formula, space group, case, method, remark, result, experiment
Pd2CrTe4, #12, uudd state, DFT (PBEsol), -, net moment 0.00 μB per atom, -
NpIn3, Pm-3m, -, DFT-LDA, -, volume 22.8 Å³ per atom, -
Mg14Si5O24, #55, -, DFT (PBEsol), -, volume 9.8 Å³ per atom, volume = 9.72 Å³/atom (diffraction)
TcPdO4, #14, -1.5% equibiaxial strain in (001), MACE-MPA-0 (machine-learned potential), -, "energy relative to the unstrained cell 3.460 meV/atom; mean in-plane stress, positive in tension -3.277 GPa", -
La4BiSe2S, #69, -, r2SCAN meta-GGA, -, density of states within about 0.4 eV of the Fermi level 0.547 states/eV per atom, -
α-vanadium pentoxide, #59, -, rVV10, -, energy of formation -2.44 eV per atom, formation enthalpy = -370.6 kcal/mol (298.15 K)
Cd2ZnSSe2, #36, +2.4% strain applied along the [100] axis, HSE06 hybrid DFT, -, calculated band gap 1.97 eV, -
Ag2AlGaTe4, #82, -, MS2, doubtful: it includes the strain energy of another functional's geometry, energy of formation -0.30 eV per atom, -
YAlO2S, #99, "(001)-plane biaxial strain: -3.6%, cell clamped out of plane", HSE06+BSE, -, reflectance at 589 nm 14.96 %; refractive index at 589 nm 2.261, -
Mo4AuGeC2, #187, -, rev-vdW-DF2, -, density of states within about 0.2 eV of the Fermi level 0.602 states/eV per atom, -
Na3InCl6, #146, -, SCAN, -, mean electron mass 0.70 electron masses, -
V2MoO6, #162, with the lattice vectors of Nb2MoO6, PBEsol+DMFT, -, largest lasting moment of a d shell in the paramagnet 1.861 μB; largest instantaneous moment of a d shell 2.152 μB, -
ZnCdVN3, #8, -, DFT (PBEsol), -, mean electron mass 0.87 electron masses, -
NiAg8In5, #38, -0.5% equibiaxial strain in (001), DFT (PBEsol), -, volume 17.9 Å³ per atom, -
BaMnS2O8, #148, -, M06-SX, -, calculated band gap 6.96 eV, -
Co2Ga3, #164, -, OFR2, -, energy of formation -0.27 eV per atom, -
NiRhAl2, #44, -, r2SCAN+rVV10, -, density of states within about 0.2 eV of the Fermi level 0.536 states/eV per atom; mean Fermi velocity 4.455 10⁵ m/s, -
C2H4N2S2, #14, at 3 GPa, HSE06+D3(BJ), without LO-TO splitting, top optical phonon 3227 cm⁻¹, -
Ti4Pd3Pt, #42, -, r2SCAN meta-GGA, -, density of states within about 0.2 eV of the Fermi level 1.013 states/eV per atom, -
B4N3Sb, Amm2, -, v2-sregTM, -, density of states within about 0.2 eV of the Fermi level 0.170 states/eV per atom, -
Pb3ZrTiRuO9, Amm2, "+2.4% biaxial strain in the (100) plane, other dimensions held", DFT (PBEsol), -, calculated band gap 0.00 eV, -
CsB3S5, #1, -, BLYP+D3(BJ), doubtful, hole mass (harmonic mean over directions) 2.191 m_e, -
LaPtGaN, #129, -, optB88-vdW, -, density of states within about 0.2 eV of the Fermi level 0.323 states/eV per atom, -
Tl2ZnF4, #139, -, SG4, -, mean electron mass 0.46 electron masses, -